crystal  space group  functional  remark  result  measured
hcp Tc  P63/mmc  GGA-PBEsol  -  longitudinal elastic wave velocity 6.73 km s⁻¹; transverse sound velocity 3.58 km s⁻¹; ΘD 494 K  longitudinal speed of sound 6220 m/s, or 6.22 km/s (hcp, polycrystal, 298 K), transverse speed of sound 3270 m/s (hcp, polycrystal, 298 K), Debye temperature 422 K (hexagonal)
W  Im-3m  r2SCANh  -  volume 16 Å^3/atom  volume 15.85 Å³/atom (diffraction)
ZB GaAs  -  GGA-PBE  -  Γ-point TO mode frequency 252 1/cm  zone-centre TO phonon 271 cm⁻¹ (300 K, absorption spectra)
stephanite (Ag5SbS4)  -  OFR2  -  calculated min. direct gap 0.75 eV  band gap 1.62 eV (stephanite, powder, diffuse reflectance spectroscopy)
gadolinium orthoferrite (FeGdO3)  -  BLYP  without LO-TO splitting  highest Γ-point phonon frequency 517 1/cm  highest zone-centre phonon 640.5 cm⁻¹ (powder, 80 K, Raman)
Pt2B  P6_3/mmc  GGA-PBE  -  formation enthalpy -0.2 eV per atom  -
spinel Cr2HgSe4  -  r2SCANh  -  formation enthalpy -0.8 eV per atom  -
tetragonal MoBaO4  -  HSE  -  elastic stiffness constant C33 82.9 GPa; elastic stiffness constant C44 27.5 GPa; elastic stiffness constant C66 30.8 GPa  -
hexagonal GaN  -  vdW-DF-cx  -  shear modulus (isotropic average) 105 GPa; orientation-averaged Young's modulus 265 GPa; ν (polycrystalline) 0.260; elastic stiffness constant C11 337 GPa; elastic stiffness constant C12 125 GPa; elastic stiffness constant C13 89.6 GPa  shear modulus 123 GPa (isotropic average of measured elastic constants), Young's modulus 308 GPa (single crystal), Poisson's ratio 0.23 (wurtzite), C11 390 GPa (single crystal, 300 K), C12 145 GPa (wurtzite), C13 106 GPa (wurtzite)
monoclinic KClO3  P2_1/m  B3LYP  -  calculated min. direct gap 7.55 eV  band gap 8.0 eV (reflection and photoemission yield spectra)
pyrite-type MnS2  -  PBE+D3  -  B0 153 GPa  bulk modulus 76 GPa (hauerite, static compression)
chalcopyrite FeCuS2  -  GGA-PBEsol  -  volume 17 Å^3/atom  volume 18.22 Å³/atom (diffraction)